## BaSrW2O8 (I-4)
PBEsol results
volume per atom: 15.5 Å³ per atom

## Na2LiN9 (C2/m)
vdW-DF2 results
volume per atom: 13.5 Å³ per atom

## Zr6AlN (R-3)
HSE06 results
volume per atom: 20.0 Å³ per atom

## La2Sc3In2N7 (R3m)
r2SCAN results
volume per atom: 13.6 Å³ per atom

## Ag2BiGaO4 (P-3m1)
MS-B86bl results
volume per atom: 15.1 Å³ per atom

## InScAl3N5 (R3m), ε_[0001] = +1.2%, uniaxial
r2SCAN results
volume per atom: 12.3 Å³ per atom

## Sc2ZnGeO6 (R3)
rigid-ion Morse (force field) results
volume per atom: 10.8 Å³ per atom

## Rb4SeSO6 (P3m1)
r2SCAN+D3(BJ) results
volume per atom: 20.5 Å³ per atom

## CsRb2Ir3S6 (Cm)
r2SCAN results
volume per atom: 21.7 Å³ per atom

## HgTe (mercury(II) telluride) (P4_2/mnm)
HSE06 results
volume per atom: 37.4 Å³ per atom
lab value: HgTe (F-43m): volume 33.85 Å³/atom (diffraction)

## CaSeO4 (calcium selenate) (I4_1/amd)
PBEsol results
volume per atom: 13.7 Å³ per atom

## Mg2Cd2Te3S (Cm)
r2SCAN0 results
volume per atom: 31.1 Å³ per atom

## Ti5NbCN5 (P3m1)
r2SCAN+D3(BJ)-ATM results
volume per atom: 9.7 Å³ per atom

## hafnon (hafnium(IV) silicate), biaxially strained by +1% in the (110) plane
r2SCAN results
volume per atom: 10.9 Å³ per atom
lab value: unstrained HfSiO4 (I41/amd): volume 10.73 Å³/atom (diffraction)

## CsRb2ReO4 (I-4)
PBEsol results
volume per atom: 21.7 Å³ per atom

## Ta2RhSi2 (P4/mbm)
optB88-vdW results
volume per atom: 15.1 Å³ per atom

## SrHgSi (P6_3/mmc), ε_[0001] = +2.4%, uniaxial
r2SCAN results
volume per atom: 26.6 Å³ per atom

## Mg2CuGaS4 (I-42m)
MS2 results
volume per atom: 20.7 Å³ per atom

## CaPbF6 (Fm-3m), at 2 GPa
PBEsol results
volume per atom: 19.3 Å³ per atom

## CdZnAl3InO8 (Cm)
SevenNet-l3i5 (machine-learned potential) results
volume per atom: 11.3 Å³ per atom

## SrCuNiP2 (I-4m2)
PET-OMat-S (machine-learned potential) results
volume per atom: 16.0 Å³ per atom

## Mn3ZnC (Pm-3m), biaxially strained by -2.4% in the (110) plane
MS-B86bl results
volume per atom: 11.9 Å³ per atom

## Hf2AlSi2 (Immm)
r2SCAN+SOC results
volume per atom: 16.6 Å³ per atom

## AlB2-type yttrium disilicide
r2SCAN results
volume per atom: 19.1 Å³ per atom
lab value: volume 17.53 Å³/atom (diffraction)